* Zr$_2$Co$_2$Ni (Immm), biaxially strained by +1.6% in the (001) plane: r²SCAN lattice constant a 4.018 Å, lattice constant b 5.113 Å, lattice constant c 7.349 Å, density 7.897 g/cm³, mean distance to the nearest neighbour 2.420 Å, shortest distance from Co to its first shell of neighbours 2.262 Å
* Nb$_2$V$_3$Fe (R-3m), biaxially strained by +1.6% in the (0001) plane: r²SCAN lattice constant a 5.108 Å, lattice constant c 11.70 Å, density 7.436 g/cm³, mean distance to the nearest neighbour 2.577 Å, shortest distance from V to its first shell of neighbours 2.444 Å, longest distance from V to its first shell of neighbours 2.554 Å
* Mn$_3$Al$_2$B$_2$ (Cmmm), in the ferromagnetic phase: GGA-PBEsol lattice constant a 2.856 Å, lattice constant b 17.12 Å, lattice constant c 2.815 Å, density 5.799 g/cm³, mean distance to the nearest neighbour 2.108 Å
* La$_2$NiSnO$_6$ (P4/mmm): r²SCAN lattice constant a 3.975 Å, lattice constant c 8.075 Å, density 7.173 g/cm³, mean distance to the nearest neighbour 2.125 Å, shortest distance from La to its first shell of neighbours 2.645 Å, longest distance from La to its first shell of neighbours 3.034 Å
* 2H-SrNiO$_3$: HSE lattice constant a 5.385 Å, lattice constant c 4.733 Å, density 5.430 g/cm³, mean distance to the nearest neighbour 2.016 Å, shortest distance from Sr to its first shell of neighbours 2.696 Å, longest distance from Sr to its first shell of neighbours 2.909 Å [measured: a = 5.355, c = 4.86 Å]
* ordered K$_{0.5}$Li$_{0.5}$Sn$_2$Cl$_5$ (I422), at 3 gigapascals: r²SCAN lattice constant a 7.578 Å, lattice constant c 13.24 Å, density 3.823 g/cm³, mean distance to the nearest neighbour 2.709 Å, shortest distance from Cl to its first shell of neighbours 2.632 Å, longest distance from Cl to its first shell of neighbours 3.556 Å
* Pb3Si3N8 (P-6), -1.6% biaxial strain in the (0001) plane: HSE lattice constant a 8.211 Å, lattice constant c 3.202 Å, density 7.266 g/cm³, mean distance to the nearest neighbour 1.833 Å, shortest distance from Pb to its first shell of neighbours 2.064 Å, longest distance from Pb to its first shell of neighbours 2.196 Å
* ordered Ti$_4$Mo$_{0.5}$W$_{0.5}$Rh$_3$ (I4/mmm): r²SCAN lattice constant a 4.423 Å, lattice constant c 24.59 Å, density 8.835 g/cm³, mean distance to the nearest neighbour 2.665 Å
* CdGa4Sb4S (R3m), +1.6% uniaxial strain along [11-20]: HSE lattice constant a 4.316 Å, lattice constant c 52.49 Å, density 5.303 g/cm³, mean distance to the nearest neighbour 2.580 Å, shortest distance from Ga to its first shell of neighbours 2.319 Å, longest distance from Ga to its first shell of neighbours 2.667 Å
* V$_3$Cr$_3$Sb$_2$ (R32), at 5 gigapascals: r²SCAN lattice constant a 6.761 Å, lattice constant c 8.296 Å, density 8.379 g/cm³, mean distance to the nearest neighbour 2.457 Å, shortest distance from Sb to its first shell of neighbours 2.654 Å, longest distance from Sb to its first shell of neighbours 2.697 Å
* Mg$_2$CdS$_2$Te (Cmc2$_1$): HSE lattice constant a 12.78 Å, lattice constant b 7.285 Å, lattice constant c 6.836 Å, density 3.681 g/cm³, mean distance to the nearest neighbour 2.530 Å, shortest distance from Te to its first shell of neighbours 2.786 Å
* CrAs$_2$ (Pnn2), at 2.5 gigapascals: r²SCAN lattice constant a 5.383 Å, lattice constant b 6.307 Å, lattice constant c 3.057 Å, density 6.460 g/cm³, mean distance to the nearest neighbour 2.445 Å, shortest distance from As to its first shell of neighbours 2.431 Å
* TaNbPdS$_6$ (Cm): r2SCAN+rVV10 lattice constant a 11.88 Å, lattice constant b 3.280 Å, lattice constant c 9.982 Å, density 5.426 g/cm³, mean distance to the nearest neighbour 2.402 Å, β of the conventional cell 115.7 °
* HfTi3Si2Ge2 (Pm): r²SCAN lattice constant a 5.105 Å, lattice constant b 3.716 Å, lattice constant c 6.716 Å, density 6.823 g/cm³, mean distance to the nearest neighbour 2.547 Å, β of the conventional cell 90.55 °
* WIrO$_4$ (Cmmm), biaxially strained by +0.5% in the (100) plane: r²SCAN lattice constant a 6.535 Å, lattice constant b 6.739 Å, lattice constant c 3.058 Å, density 10.85 g/cm³, mean distance to the nearest neighbour 1.974 Å, shortest distance from W to its first shell of neighbours 1.922 Å
* MnTe (P63/mmc): GGA-PBEsol (remark: not the ground state) lattice constant a 4.118 Å, lattice constant c 5.675 Å, density 7.274 g/cm³, mean distance to the nearest neighbour 2.769 Å [measured: a = 4.116, c = 6.661 Å (polycrystal, 4 K, neutron powder diffraction); MnTe (hexagonal, P63/mmc): density = 6 g/cm³ (298 K)]